DFT results

beta-NaGaO₂
functional: HSE06
volume per atom: 13 Å^3/atom
experimental value: volume 13.12 Å³/atom (diffraction)

AuTe₂I (space group Pmma)
functional: PBE
net spin moment: 0.0 μB/atom

SrEu(CO₃)₂ (space group Pm)
functional: r2SCAN+U, with Eu²⁺ and U = 5 eV
r2SCAN+U energy of the lowest unoccupied 4f state: 12.8 eV
position of the highest occupied 4f level (r2SCAN+U): 2.0 eV

Cs₂KTlF₆ (space group Fm3̄m)
functional: r2SCAN
volume per atom: 21 Å^3/atom

Rb₂AgMoF₆ (space group Fm3̄m)
functional: r2SCAN+U
formation energy per atom: -2.6 eV per atom

Li₃V₅O₈ (space group P1)
functional: r2SCAN+U
density ρ: 4.64 g cm⁻³
signed distance to the hull of all other phases (positive above): -3 meV atom⁻¹

FrTlLu₂Se₄ (space group R3̄m)
functional: HSEsol
calculated minimum direct energy gap: 2.21 eV
density ρ: 7.81 g cm⁻³
signed distance to the hull of all other phases (positive above): 2 meV atom⁻¹

PdPtCuGa (space group P4/nmm)
functional: r2SCAN
net spin moment: 0.0 μB/atom

CaCrF₄ (space group I4/mcm)
functional: r2SCAN
remark: the magnetic order is undecided
net spin moment: 0.7 μB/atom

Hf₄Ta₂O₁₃ (space group P1)
functional: HSE06
calculated band gap: 5.1 eV

LuCuTe2 (space group P3m1)
functional: HSE06
calculated band gap: 1.3 eV

Ti₂Mn₃Ga (space group C2/m)
functional: r2SCAN
density ρ: 6.22 g cm⁻³
signed distance to the hull of all other phases (positive above): 35 meV atom⁻¹
cohesive energy Ec: 3.86 eV per atom
electronic density of states at the Fermi level N(EF): 0.85 per eV per atom

Mg(OH)2·H2O (space group P1)
functional: r2SCAN+D3
formation energy per atom: -1.5 eV per atom

Li2FeAuAs2 (space group P-4m2)
functional: HSE06
calculated minimum direct energy gap: 1.14 eV

LiCuF₄ (space group P2₁/c)
functional: r2SCAN+rVV10
volume per atom: 10 Å^3/atom

Rb2LiFeF6 (space group P4/mmm)
functional: r2SCAN+U
maximum on-site magnetic moment: 4.01 μB
net magnetization: 0.00 T
energy change from FM to the most stable non-FM ordering: -100 meV per magnetic atom